First-principles data

Compound & Symmetry & Functional & max. dissolved or volatilized atom fraction (O and H not counted, pH 7, E = −0.7 to 0.7 V) [%] & PBR based on oxygen-containing solid products at the largest decomposition driving force (pH 7, −0.7 to 0.7 V) & max. ΔG_pbx (pH 7, −0.7 to 0.7 V) [eV per atom] \\
\hline
monoclinic Cd3ZnTe2Se2 & C2, monoclinic & a Pourbaix diagram (r²SCAN, with tabulated energies of ions and oxides) & 58 & 0.6 & 0.61 \\
CuInSe2 & P3m1 & a Pourbaix diagram (r²SCAN, with tabulated energies of ions and oxides) & 50 & 1.0 & 0.59 \\
monoclinic La4O5Se2 & C2/m, monoclinic & a Pourbaix diagram (r²SCAN+rVV10, with tabulated energies of ions and oxides) & 100 & 0.0 & 0.63 \\